First-principles data

Task: estimate the r²SCAN+rVV10 result for a neutral Sb vacancy in (NO2)SbF6 (Cmmm) (Sb-rich).
Answer: defect formation energy 16.94 eV

Q: What does r²SCAN give for rhombohedral tin niobium oxide (SnNb₂O₆) (R3)?
A: The volume per atom is 16.9 A^3/atom.
In experiments on SnNb2O6 (C2/c), the volume is 12.87 Å³/atom (diffraction).

Q: What does PBE0 give for orthorhombic LaSbO₃ (Pnma)?
A: The total magnetic moment per atom is 0.00 μB/atom.

Task: estimate the r²SCAN result for neutral V_Zn in tetragonal ZnCN₂ (I4̄2d).
Answer: vacancy-induced change in total magnetic moment 0.00 μ_B

Q: What does RPBE give for the (111) surface of cubic lithium rhodium antimonide (Li₂RhSb) (F4̄3m)?
A: The H adsorption energy (RPBE) is -0.44 eV.

Task: estimate the r²SCAN result for the (11-1) surface of Y6Hf12Ga4N9 (C2/m).
Answer: vacuum work function 3.10 eV

Task: estimate the HSE result for monoclinic Sr₃Ca₃CuNi₄O₁₅ (C2).
Answer: calculated direct band gap 2.01 eV

Q: What does r²SCAN give for Sc2ZrGa (P-3m1) (species: O2)?
A: The energy released on O₂ uptake is 13.05 eV per molecule and the first-step gravimetric O₂ capacity is 4.2 %.

Q: What does r²SCAN give for InGeSiAs (Cc)?
A: The volume per atom is 24.5 A^3/atom.

Task: estimate the r²SCAN result for monoclinic nickel bismuth sulfide (Ni₂₇Bi₁₅S₁₆) (Pm).
Answer: mass density 8.42 g cm⁻³, decomposition energy (negative if stable) 39 meV/atom, cohesive energy Ec 3.84 eV per atom and Fermi-level density of states 0.33 per eV per atom

Task: estimate the r²SCAN result for tetragonal Na₄Cu₆Mg₂As₄SeS₁₂ (I4̄2m).
Answer: volume per atom 22.6 A^3/atom

Q: What does r²SCAN give for NaCaZrTaO6 (P21)?
A: The total magnetic moment per atom is 0.00 μB/atom.

Q: What does r²SCAN+rVV10 give for a (0001)-oriented trigonal Ta(SeO₃)F₃ surface (P3) (remark: may be polar)?
A: The γ_surf is 0.71 J/m2.

Q: What does r²SCAN give for orthorhombic BaGe₆N₈ (Imm2)?
A: The volume per atom is 14.3 A^3/atom.

Q: What does r²SCAN+D4 give for orthorhombic Bi₂Se₂S (Pnma)?
A: The shear modulus G is 11 GPa and the modulus of elasticity is 29 GPa.

Q: What does r²SCAN give for a (0001)-oriented hexagonal Hf₃Ge₂Nb₂N₄ surface (P6̄m2)?
A: The vacuum work function is 5.74 eV.